Calculated properties

[DFT-PBE] RbLaS2 [R-3m], +2% biaxial strain in the (0001) plane: unit-cell edge length a = 4.411 Å, lattice parameter c = 22.71 Å, density = 3.755 g/cc, average nearest-neighbor distance = 3.067 Å, minimum first-shell distance around La = 2.944 Å, longest La bond length in the first coordination shell = 2.944 Å [experimental value: unstrained RbLaS2 (R-3m): a = 4.296 Å (X-ray diffraction)]
[DFT (LDA)] Janus SnSSe (remark: doubtful: it includes the strain energy of another functional's geometry): ΔEf = -0.4 eV atom⁻¹
[SevenNet-l3i5+D3(BJ) (machine-learned potential)] Zn2PCl [P3m1], +2% (0001) biaxial strain: average volume per atom = 23 A^3/atom
[optB88-vdW] cubic PbZrO3 [Pm-3m]: conduction-band effective mass = 0.28 m0